DFT results

We ran DFT (PBE) on CaZnOS (space group P6₃mc, no. 186) and found that its theoretical band gap is 2.69 eV. Experimentally, CaZnOS (P63mc) has a band gap of 3.7 eV (experimental value quoted from Sambrook et al. 2007).
We ran HSE06 with spin-orbit coupling on orthorhombic LaInO3 (space group Pnma) (on the r2SCAN structure) and found that its theoretical band gap is 4.31 eV.
When thorianite (ThO₂) (on the r2SCAN structure) is calculated with B3LYP, the theoretical band gap is 6.49 eV. When it is measured, the optical gap is 6.0 eV (approximate value).
When Ba₃Sr₂Ti₅O₁₅ (space group C2/m, no. 12) (on the r2SCAN structure) is calculated with PBE0, the theoretical band gap is 4.00 eV. When Ba0.6Sr0.4TiO3 (alloy, Pm-3m) is measured, the optical gap is 3.1 eV (ceramic, UV-vis absorption).
We ran r2SCAN meta-GGA on SrCu₂O₂ (space group I4₁/amd, no. 141) and found that its theoretical band gap is 2.13 eV. Experiment gives SrCu2O2 (I41/amd) a band gap of 3.2 eV (p-type).
When Tl₆SeI₄ (space group P4/mnc, no. 128) is calculated with vdW-DF-cx, the theoretical band gap is 1.32 eV. Experimentally, it has a band gap of 1.86 eV.
We ran r²SCANh on marcasite CrSb₂ and found that its theoretical band gap is 0.00 eV. Measurements on CrSb2 (Pnnm) find a band gap of 0.14 eV (marcasite/loellingite type, 200 to 260 K, thermal gap, from slope Eg/2kT, resistivity vs temperature).
We ran revTPSS on Pb₂Nb₂O₃(SeO₃)₄ (space group C2/c, no. 15) and found that its theoretical band gap is 2.77 eV. Measurements on Pb2Nb2O3(SeO3)4 (monoclinic) find a band gap of 3.15 eV.
When tetragonal CsAuCl₃ perovskite (space group I4/mmm, no. 139) is calculated with HSEsol, the theoretical band gap is 1.55 eV.
We ran revPBE+D3 on ZrI₃ (space group Pmmn, no. 59) and found that its theoretical band gap is 0.00 eV.
We ran HSE06, changed by as much as spin-orbit coupling changes the semilocal one on zinc-blende InP (space group F-43m, no. 216) (on the r2SCAN+rVV10 structure) and found that its theoretical band gap is 1.39 eV. As measured, it has a band gap of 1.35 eV (cubic (-43m)).
We ran an optimally tuned hybrid with spin-orbit coupling on Ag2CrO4 (space group Pnma) (on the r2SCAN structure) and found that its theoretical band gap is 3.26 eV. When it is measured, the band gap is 1.75 eV.